Calculated properties

With LDA, we obtain for Cu₃V (Pm3̄m, cubic) a volume of 11.9 Å³/atom.

Calculations on Mg2CdSnSe4 (Pmm2) with GAM yield a volume of 25.0 Å³/atom.

With PET-OMat-S (machine-learned potential), we obtain for Co₆GeV (P4/mmm, tetragonal) ((001)-plane biaxial strain: -0.5%) a volume of 11.2 Å³/atom.

Calculations on GaInNa₂Se₄ (I4̄, tetragonal) with HSE06 yield an energy of formation of -0.97 eV/atom.

With GLLB-SC, we obtain for 4H-silicon carbide ([11̄00]–[0001] shear strain: +1.2%) a calculated band gap of 3.59 eV. Experimentally, unstrained SiC (4H, P63mc) has a band gap of 3.26 eV (300 K).

With EAM (force field), we obtain for Ta4Mo3 (C2/m) (-1% biaxial strain in the (001) plane) an energy relative to the unstrained cell of 3.341 meV/atom and a mean in-plane stress, positive in tension of -3.176 GPa.

Calculations on CdZn4O5 (I4/mmm) (+2% biaxial strain in the (001) plane) with HSE06 yield a lattice constant a of 3.187 Å, a lattice constant c of 21.31 Å, a density of 6.965 g/cm³, a mean distance to the nearest neighbour of 2.076 Å, a shortest distance from Zn to its first shell of neighbours of 2.025 Å and a longest distance from Zn to its first shell of neighbours of 2.258 Å.

With r²SCAN, we obtain for AlCNb₂ MAX phase an elastic constant C33 of 309.6 GPa, an elastic constant C44 of 146.0 GPa, a Poisson's ratio (Hill average) of 0.233, a longitudinal speed of sound in a polycrystal of 7.286 km/s, a transverse speed of sound in a polycrystal of 4.299 km/s and an elastic Debye temperature of 580.8 K. As measured, it has a Poisson's ratio of 0.21 (polycrystal, ultrasonic speeds of sound), a longitudinal speed of sound of 7.125 km/s (polycrystal, ultrasonic speeds of sound), a transverse speed of sound of 4.31 km/s (by ultrasonic pulse echo, on a polycrystal) and a Debye temperature of 577 K (211 MAX phase, from elastic constants).

With HSE06, we obtain for CoGe₃Pd₃Ti₂ (Amm2, orthorhombic) a net moment of 0.44 μB/atom.

With GGA-PBEsol, we obtain for 2H-silver aluminum oxide ([0001]–[112̄0] shear strain: +6.75%) a mean electron mass of 0.49 m_e.

With rVV10, we obtain for MgO₄Sn₃ (I4mm, tetragonal) a mean electron mass of 0.37 m_e.

With MACE-MPA-0 (machine-learned potential), we obtain for Au₂InPd (P3m1, trigonal) (-0.75% [112̄0] uniaxial strain) an energy relative to the unstrained cell of 0.052 meV/atom and a uniaxial stress, positive in tension of -0.116 GPa.

Calculations on C₄H₁₁NO₂S (Pmn2₁, orthorhombic) ([100]–[001] shear strain: +3.38%) with GW (G0W0 from HSE06) yield a calculated smallest direct gap of 9.852 eV.

With r²SCAN, we obtain for BST50 (P4/mmm, tetragonal) ((001)-plane biaxial strain: -0.8%) a calculated smallest direct gap of 2.473 eV. Experiment gives BaSrTi2O6 (alloy, Pm-3m) a smallest direct gap of 3.96 eV (film, optical transmittance).

Calculations on Ge₂SrTe₃ (P3̄m1, trigonal) with rVV10+SOC yield an energy of formation of -0.59 eV/atom.

Calculations on zinc-blende beryllium sulphide ((001)-plane biaxial strain: +1%) with vdW-DF3-opt2 yield an energy relative to the unstrained cell of 1.329 meV/atom and a mean in-plane stress, positive in tension of 1.661 GPa.

Calculations on CdPb₄STe₆Zn₂ (Cm, monoclinic) with PET-MAD-S 1.6 (machine-learned potential) yield a shear modulus (Hill average) of 9.32 GPa, a Young's modulus (Hill average) of 24.60 GPa, a Poisson's ratio (Hill average) of 0.319, a longitudinal speed of sound in a polycrystal of 2.299 km/s, a transverse speed of sound in a polycrystal of 1.184 km/s and an elastic Debye temperature of 122.7 K.

With WC, we obtain for CuInMgTe₃ (Cm, monoclinic) a mean electron mass of 0.07 m_e.

With rev-vdW-DF2, we obtain for Al₃Ga₅Se₅Te₃ (P3m1, trigonal) (P = 1 GPa) a volume of 26.3 Å³/atom.

Calculations on ferroelectric LiTaO3 (R3c) with M11 yield a calculated smallest direct gap of 11.00 eV. Experimentally, it has a smallest direct gap of 4.9 eV (298 K).

With PBEsol+DMFT, we obtain for AsBaMn (P4/nmm, tetragonal) (P = 4.5 GPa) a largest lasting moment of a d shell in the paramagnet of 2.413 μB and a largest instantaneous moment of a d shell of 2.888 μB.

Calculations on IrPb₂ (Fm3̄m, cubic) with r²SCAN yield a density of states within about 0.2 eV of the Fermi level of 0.385 states/eV per atom and a mean Fermi velocity of 7.920 10⁵ m/s.

Calculations on AuGeSb (P2₁3, cubic) with HSE06 yield a density of states within about 0.4 eV of the Fermi level of 0.247 states/eV per atom.

With r²SCAN, we obtain for Ta2AlC MAX phase (P63/mmc) a volume of 14.3 Å³/atom.